Computed values

| compound | symmetry | expt. | method | remark | result |
|---|---|---|---|---|---|
| Ho2O3 | P-3m1 | Ho2O3 (Ia-3): band gap 5.42 eV | HSE06 hybrid DFT | 4f levels left out | theoretical least direct gap 5.94 eV |
| Ca2MgTeO6 | C2/m | - | HSE06 hybrid DFT | - | theoretical least direct gap 5.16 eV |
| Bi14MoO24 | P1 | - | HSE06 hybrid DFT | - | theoretical least direct gap 3.86 eV; theoretical band gap with spin-orbit coupling 3.47 eV |
| Cu2BeSiS4 | I-4 | - | HSE06 hybrid DFT | - | theoretical least direct gap 2.99 eV |
| MoTe6O6F30 | P-1 | - | r2SCAN+rVV10 | - | theoretical least direct gap 3.23 eV |
| 8-MnP4 | C2/c | band gap 0.28 eV (monoclinic 8-layer (8L), single crystal, thermal gap, twice the resistivity activation energy, resistivity vs temperature) | HSE06 hybrid DFT | - | theoretical least direct gap 1.65 eV |
| ordered In0.5Ga0.5As0.5P0.5 | R3m | - | r2SCAN+rVV10 | - | theoretical least direct gap 0.79 eV |
| Ag2GeS3 | Cmc21 | smallest direct gap 2.13 eV (powder, UV-vis diffuse reflectance) | r2SCAN meta-GGA | - | theoretical least direct gap 1.11 eV |
| PtVO4 | Cmmm | - | HSE06 hybrid DFT | - | theoretical least direct gap 1.32 eV; density 8.42 g/cm³; energy above competing phases 6 meV/atom |
| SnSbSe2Cl | Pnma | - | HSE06 hybrid DFT | - | theoretical least direct gap 1.56 eV; theoretical band gap with spin-orbit coupling 1.46 eV |
| BiGeTe3 | R-3 | - | HSE06 hybrid DFT | - | theoretical least direct gap 0.89 eV; theoretical band gap with spin-orbit coupling 0.22 eV |
| AgRhS2 | P21/m | - | r2SCANh | - | theoretical least direct gap 1.89 eV; theoretical band gap with spin-orbit coupling 1.56 eV; density 5.93 g/cm³; energy above competing phases -37 meV/atom |
| chalcopyrite AgGaTe2 | - | band gap 1.32 eV, density 6.05 g/cm³ (chalcopyrite, X-ray) | r2SCANh | - | theoretical least direct gap 1.29 eV; density 5.88 g/cm³; energy above competing phases -48 meV/atom |
| Sm2Ta2O7Cl2 | C2/m | - | HSE06 hybrid DFT | 4f levels left out | theoretical least direct gap 4.72 eV; theoretical band gap with spin-orbit coupling 4.60 eV |
| Si2Se | Cmcm | - | HSE06 hybrid DFT | - | theoretical least direct gap 0.50 eV; theoretical band gap with spin-orbit coupling 0.50 eV |
| wurtzite GaAs | P63mc | GaAs (cubic, F-43m): density 5.32 g/cm³ (298 K); GaAs (phase not stated): band gap 1.42 eV (approximate, undoped); GaAs (zincblende, F-43m): band gap 1.43 eV | HSE06 hybrid DFT | - | theoretical least direct gap 1.29 eV; theoretical band gap with spin-orbit coupling 1.17 eV; density 5.24 g/cm³; energy above competing phases 11 meV/atom |